Calculations on a neutral vacancy on the Be sublattice in BeCdSi₂P₄ (I4̄) (32 atoms per supercell) with DFT (PBE) (remark: doubtful: the moment doesn't fit the electron count, so bands are partly filled on this k-mesh) yield a net magnetic moment of the simulation cell (spin only) of 1.109 Bohr magnetons and a max. atomic spin moment ms of 0.091 Bohr magnetons. With MACE-MPA-0 (machine-learned potential), we obtain for MgZrO3 (R-3) a cell volume per atom of 12.1 Å^3/atom. With WC, we obtain for the (100) surface of MnVO4 (Pmn21) (8.6 Å film) a VBM depth below vacuum of 5.56 eV. Calculations on Heusler VCo₂Sn with DFT (PBEsol) yield a cell volume per atom of 13.1 Å^3/atom. Experiment gives it a volume of 13.46 Å³/atom (diffraction). Calculations on the (100) TiWO₅ surface (Pmn2₁) (film 7.6 angstroms in thickness) with revPBE yield a VBM depth below vacuum of 6.69 eV. Calculations on KInS2 (R-3m) with PBE0@PBE yield a theoretical Eg^dir of 3.710 eV. With DFT (r2SCAN), we obtain for the (112̄0) NiFe surface (P6̄m2) (film 8.6 angstroms in thickness) a net magnetic moment μ of 1.79 Bohr magnetons per atom. With DFT (PBEsol), we obtain for the (100) In₂GaAl₂Sb₅ surface (Imm2) (film 4.5 angstroms in thickness) (remark: doubtful: it includes the strain energy of another functional's geometry) a specific surface energy of 0.48 J m-2. With hybrid DFT (HSE06), we obtain for substitutional In on the Mo site in a sheet of MoS₂ (molybdenum disulfide) (1 in every 12 substituted) (remark: doubtful: the step to a band edge, which was taken from another method's bands, may not hold here) a VBM depth below vacuum of 6.16 eV. Calculations on neutral antisite Ge on the Si sublattice in SiGe (Cmc2₁) (biaxially strained by +2.4% in the (101̄0) plane, cell of 32 atoms) with HSE06@PBE yield a theoretical maximum gap around the Fermi energy of 0.637 eV and a theoretical HOMO-LUMO gap of 0.637 eV. Experimentally, Si0.5Ge0.5 (alloy, amorphous) has an optical gap of 1.45 eV (film, hydrogenated a-Si,Ge:H, about 50 at.% Ge, glow discharge, Tauc plot). With optB86b-vdW, we obtain for an ultrathin sheet of Td-tungsten diselenide (Pmn2₁) (2-layer-thick film) a theoretical E_gap of 0.00 eV. Measurements on WSe2 (P63/mmc) find an optical gap of 1.55 eV (few layers, nanostructure, 2 layers, 300 K, micro-photoluminescence). With DFT (PBE), we obtain for insizwaite (platinum dibismuthide) a cell length a of 6.840 angstrom. Experimentally, it has a = 6.702 Å (pyrite). With MACE-MPA-0 (machine-learned potential), we obtain for the (10-10) surface of wurtzite AlN (P63mc) (5.4 Å film) a specific surface energy of 1.91 J m-2. With HSE06@PBE, we obtain for the (112̄0) MgZn₃S₂Se₂ surface (P3m1) (film 3.9 angstroms in thickness) a theoretical Eg^dir of 4.058 eV. With PET-OMat-S (machine-learned potential), we obtain for SnGeSb₂Te₅ (Cm) a softest optical mode frequency at q = 0 (negative if unstable) of -61.92 cm⁻¹. With revTPSS, we obtain for the (101̄0) w-boron nitride surface (P6₃mc) (film 4.4 angstroms in thickness) (remark: doubtful: it includes the strain energy of another functional's geometry) a specific surface energy of -0.07 J m-2.